First-principles data

At the HSE06+D3(BJ) level, ScCl3 (space group R-3, #148) ((0001)-plane biaxial strain: +4.5%, cell clamped out of plane) shows a theoretical VBM–CBM gap of 5.2 eV.
Experiment gives PbHfO3 (perovskite, Pbam) a band gap of 3.4 eV (optical measurement). At the DFT-PBEsol level, cubic PbHfO3 shows a theoretical VBM–CBM gap of 2.4 eV.